First-principles data

| formula | space group | case | method | remark | result | experiment |
|---|---|---|---|---|---|---|
| cubanite (CuFe2S3) | Pnma | - | vdW-DF3-opt2 | - | E_form -0.4 eV atom⁻¹ | - |
| beta-GaS | P63/mmc | on the r2SCAN+rVV10 structure | B3LYP | it relaxed far from the starting structure | calculated minimum direct band gap 3.02 eV | smallest direct gap = 2.92 eV (modulated reflectance at room temperature) |
| Co2Al5 | P63/mmc | - | vdW-DF-cx | - | average volume per atom 14 Å^3/atom | volume = 13.67 Å³/atom (diffraction) |
| rhombohedral AgO3Ta | R3c | - | r²SCAN | - | lattice parameter a 5.522 Å; unit-cell edge length c 13.766 Å | a = 5.528, c = 13.716 Å (diffraction) |